B3LYP predicts that Ge3Si (P3m1) (+2.4% uniaxial strain along [1-100]) (remark: doubtful: the step to a band edge, which was taken from another method's bands, may not hold here) has a theoretical band gap Eg of 0.00 eV.

PBE+D3(BJ) predicts that Mo₂ReS₈Ti (#44) (uniaxial strain ε = +1% along [100]) has a V/N of 17.4 Å^3/atom.

DFT-PBE predicts that ordered CoGe₀.₅Si₀.₅ (#4) (uniaxial strain ε = -0.5% along [010]) has a V/N of 11.6 Å^3/atom.

rev-vdW-DF2 predicts that ordered GeS₀.₂₅Se₁.₇₅ (#6) has a mean density of states in a window of roughly ±0.4 eV centred on EF of 0.322 states/eV per atom.

DFT-PBEsol gives STaTe (#216) (remark: doubtful: the cell is unstable against strain in DFT) a C11 of 15.32 GPa, a C12 of 66.59 GPa and a C44 of -9.95 GPa.

DFT-PBE predicts that Al₂Co₄NbTi (#166) has a mean density of states in a window of roughly ±0.2 eV centred on EF of 0.443 states/eV per atom, a spin polarization P close to the Fermi level of 93.25 % and a largest single-site spin moment (m_max) of 0.886 μB.

PBEsol0 predicts that α-GeTe has a theoretical band gap Eg of 1.39 eV. Measurements on GeTe (R3m) find a band gap of 0.6 eV (distorted rock salt).

MACE-MPA-0 (machine-learned potential) predicts that MgTaReZn (F-43m) (remark: without LO-TO splitting) has a highest optical phonon frequency at Γ of 305 cm⁻¹.

DFT-PBE predicts that PW (#187) (biaxial ε∥ = +1.5%, (0001) plane) has a V/N of 14.9 Å^3/atom. In the lab, unstrained PW (Pnma) shows a volume of 14.39 Å³/atom (diffraction).

MACE-MPA-0 (machine-learned potential) gives a 2D sheet of HfSe₂ (uniaxially strained in-plane by +0.8%, normal to a shortest lattice vector) (remark: without LO-TO splitting) a highest optical phonon frequency at Γ of 206 cm⁻¹.

DFT-PBE predicts that Al₂BiO₆Sc (#146) (uniaxial strain ε = +0.8% along [0001]) has a harmonic average of the effective mass of holes over crystal directions of 1.731 m₀, an energy relative to the unstrained structure of 0.347 meV per atom and a uniaxial normal stress (compression negative) of 1.652 GPa.

revTPSS predicts that AlAsBN (#156) (remark: doubtful: it includes the strain energy of another functional's geometry) has a formation energy of -0.28 eV per atom.